B1 Co3 O7 Sb1 (Cm) by PBE+U => formation energy -1.72 eV per atom
F1 Mn1 Te5 (P-1) by rev-vdW-DF2 => volume 27.2 Å³ per atom
hafnium trisulfide (P21/m), uniaxially strained by +1% along [010], zero transverse strain by HSE06+D3 => calculated smallest direct gap 2.043 eV, energy relative to the unstrained cell 0.921 meV/atom, uniaxial stress, positive in tension 1.587 GPa [expt.: HfS3 (monoclinic ZrSe3-type, P21/m): smallest direct gap 2.3 eV (nanostructure, UV-vis-NIR absorption)]
Nb1 S1 Se1 (P-3m1), P-3m1 configuration, 25% heteroatomic pairs by DFT-LDA => density of states within about 0.4 eV of the Fermi level 0.554 states/eV per atom
RbAgC2N2 (R-3m) by DFT (PBEsol) => bulk modulus 11 GPa
rubidium manganese antimonide RbMnSb (P4/nmm) by LMBJ => net magnetic moment 0.00 μB per atom
Ga4 S2 Se3 (C2/m) by PET-OMat-S (machine-learned potential) => bulk modulus 27 GPa
Nb-Ru compound Nb3Ru (Pm-3n) by r2SCAN meta-GGA => reflectance at 589 nm 66.51 %, extinction coefficient at 589 nm 4.817, refractive index at 193 nm 1.428, extinction coefficient at 193 nm 2.874
Li2 Se3 Si1 (Cmc21) by PET-OMAD-S (machine-learned potential) (remark: without LO-TO splitting) => highest zone-center phonon frequency 468 cm⁻¹
dihafnium sulfide (P63/mmc), -0.8% axial strain in the [1-100] direction by DFT (PBEsol) => energy relative to the unstrained cell 0.756 meV/atom, uniaxial stress, positive in tension -1.288 GPa
Cd4HgZnTe6 (P3m1), +3% uniaxial strain along [0001] by r2SCAN meta-GGA => energy relative to the unstrained cell 5.550 meV/atom, uniaxial stress, positive in tension 1.825 GPa
barium indium oxide Ba3InO (Pm-3m) by HSE06 hybrid DFT => formation energy -1.29 eV per atom
CaInBr3 (Pnma) by DFT-LDA => formation energy -1.82 eV per atom
Pt-Sn compound Pt5Sn2 (P4/mmm), +2% axial strain in the [110] direction by r2SCAN meta-GGA => volume 17.7 Å³ per atom
lithium bismuth oxide Li3BiO4 (I-43m) by SevenNet-0 (machine-learned potential) => longitudinal speed of sound in a polycrystal 4.698 km/s, transverse speed of sound in a polycrystal 2.513 km/s, elastic Debye temperature 378.6 K
N1 S4 Sr1 (P-1) by HSE06 hybrid DFT => calculated band gap 1.32 eV
potassium lithium hafnium sulfide K2Li2HfS4 (C2/m), under +2.25% shear between [010] and [001] by GAM (remark: doubtful) => mean electron effective mass 0.61 electron masses
Co2C (Pnnm) by DFT-LDA => density of states within about 0.2 eV of the Fermi level 0.946 states/eV per atom
H7 N1 S1 Si2 (Cc), (001)-plane biaxial strain: +1.5%, cell clamped out of plane by r²SCAN+rVV10 => calculated band gap 3.30 eV
Co1 Mn2 O4 S2 (Cm), +1.6% axial strain in the [010] direction by r²SCAN+rVV10 => longest distance from Co to its first shell of neighbours 1.905 Å, mean transverse strain -0.506 %
sodium iron aluminum hydride NaFeAlH6 (P312), -1.5% (0001) biaxial strain by DFT (PBEsol) => mean electron effective mass 1.06 electron masses
S4 Se4 Ti3 W1 (R3m) by DFT (PBEsol) => volume 19.4 Å³ per atom
W-Nb-Pt compound WNbPt2 (Cmmm) by BEEF-vdW => volume 16.1 Å³ per atom
Ag1 Au2 Fr1 K2 P2 (C2/m) by r2SCAN meta-GGA => mean distance from the P site to its 3 nearest neighbours 2.421 Å